First-principles data

| crystal | symmetry | system | method | remark | result | experiment |
|---|---|---|---|---|---|---|
| B2 NiGa(1 1 0) surface | Pm-3m, #221 | no spin | DFT (PBEsol) | - | surface energy 1.29 J/m^2 | - |
| As8 Cu3 Zr4 | P-42m, #111 | - | r2SCAN meta-GGA | - | mass density 7.20 g/cm³; formation energy with respect to competing phases 25 meV atom⁻¹; cohesive energy E_c 4.57 eV atom⁻¹; total density of states (TDOS) at E_F 0.26 per eV per atom | - |
| Al15 O40 Rh1 Ti8 | Cm, #8 | - | r2SCAN meta-GGA | - | mass density 3.88 g/cm³; formation energy with respect to competing phases 37 meV atom⁻¹; cohesive energy E_c 6.47 eV atom⁻¹ | - |
| Al6 Cu5 | Immm, #71 | - | r²SCAN, from the Fermi surface | - | average Drude plasma frequency 5.99 eV | - |
| MnP-type rhodium germanide | - | - | r2SCAN meta-GGA | - | magnetization M 0.00 μB/atom | - |
| B1 Li1 S3 Sr1 | Pnma, #62 | - | r²SCAN+rVV10 | - | bulk elastic modulus 41 GPa | - |
| Al1 Co1 Fe1 Ti1(1 1 1) surface | F-43m, #216 | no spin | r2SCAN meta-GGA | may be polar | surface energy 3.41 J/m^2 | - |
| HfTaNb | P4/nmm | (001) surface | r2SCAN meta-GGA | - | work function 3.28 eV | - |
| chalcopyrite copper gallium telluride | - | neutral V_{Te}, Te-rich | r2SCAN meta-GGA | - | formation energy E_f 2.69 eV | - |
| O19 Sr4 Ta6 | I23, #197 | - | r²SCAN+rVV10 | - | mass density 6.97 g/cm³; formation energy with respect to competing phases 89 meV atom⁻¹; cohesive energy E_c 7.09 eV atom⁻¹ | - |
| sodium triniobate (NaNb3O8) | P21/c, #14 | - | r2SCAN meta-GGA | - | energy cost of the most favourable interchange of two atoms of different species 1.70 eV | - |
| Ca1 O6 Re1 Sr2 | P21/c, #14 | - | r2SCAN meta-GGA | - | mass density 6.01 g/cm³; formation energy with respect to competing phases -19 meV atom⁻¹; cohesive energy E_c 5.78 eV atom⁻¹; total density of states (TDOS) at E_F 0.12 per eV per atom | - |
| Ag1 S1 Sb1 | Pnma, #62 | - | r2SCAN meta-GGA | - | volume 27.1 Å³ per atom | - |
| LiSr2Ga7 | P-4m2 | - | r2SCAN meta-GGA | - | ΔE_f -0.48 eV atom⁻¹ | - |
| Ca1 Sb2 Zn2 | P-3m1, #164 | - | r2SCAN meta-GGA | - | modulus of rigidity (G) 20 GPa; Young modulus 53 GPa | - |
| Sb2 Sr4 Te1(1 0 0) surface | I-42d, #122 | - | the study of adsorption in HSE06 (starting from r²SCAN's structures) | at this coverage | E_ad of H using HSE06 0.86 eV | - |
| Al7HfTa16O48 | Fmmm | - | r2SCAN meta-GGA | - | calculated VBM–CBM gap 0.00 eV | - |
| Be1 Hg1 Te2 | I-42d, #122 | Bi_{Te} | the study of a defect (r²SCAN+rVV10, against HSE06's band edges) | - | energy of formation of the defect with the Fermi energy at the gap centre, in the growth limit that favours it 1.21 eV | - |
| Cu3 Ga1 In2 Se6 | C2, #5 | Ir_{Cu} | the study of a defect (r²SCAN, against HSE06's band edges) | - | energy of formation of the defect with the Fermi energy at the gap centre, in the growth limit that favours it 2.22 eV | - |
| Pb3Bi2Se6 | R-3m | - | HSE06 hybrid DFT | - | calculated E_g (direct) 0.73 eV; calculated E_g (with SOC) 0.06 eV | - |
| BiSnO2Br | Cmcm | - | r²SCAN+rVV10 | - | modulus of rigidity (G) 30 GPa; Young modulus 77 GPa | - |
| As4 Si2 Sr3 | C2/c, #15 | - | r²SCAN+rVV10 | - | mass density 4.27 g/cm³; formation energy with respect to competing phases -55 meV atom⁻¹; cohesive energy E_c 4.09 eV atom⁻¹ | - |
| TiV5C4 | C2/m | (100) surface | DFT (PBEsol) | - | work function 4.40 eV | - |
| stannite-type copper zinc germanium selenide | - | - | r²SCAN+rVV10 | - | ΔE_f -0.42 eV atom⁻¹ | - |
| La1 O3 | Cmcm, #63 | - | r²SCAN+rVV10 | - | bulk elastic modulus 105 GPa | - |
| Ca4 O11 Ti4(-1 1 2) surface | P1, #1 | - | r²SCAN+rVV10 | - | surface energy 1.35 J/m^2 | - |
| chalcopyrite copper indium telluride | - | - | r²SCANh | - | volume 30.2 Å³ per atom | volume 29.33 Å³/atom (diffraction) |
| Cd5 O6 Zn1 | C2/m, #12 | - | r²SCANh | - | calculated VBM–CBM gap 0.95 eV | Cd5 O6 Zn1 (alloy, Fm-3m): band gap 1.09 eV (film, ARPES) |
| ordered Mg0.5Zn1.5Ga | Immm, #71 | - | r²SCAN+rVV10 | - | mass density 5.99 g/cm³; formation energy with respect to competing phases 39 meV atom⁻¹; cohesive energy E_c 2.20 eV atom⁻¹; total density of states (TDOS) at E_F 0.25 per eV per atom | - |
| Mn2 Rh1 Ti3(1 0 2) surface | P4/mmm, #123 | - | r2SCAN meta-GGA | - | work function 4.05 eV | - |
| Ga2 Mg2 N4 Sr1 | Cm, #8 | - | r2SCAN meta-GGA | - | ΔE_f -0.83 eV atom⁻¹ | - |
| phosphorus pentafluoride (PF5) | P63/mmc, #194 | - | HSE06 hybrid DFT | - | calculated VBM–CBM gap 10.11 eV | - |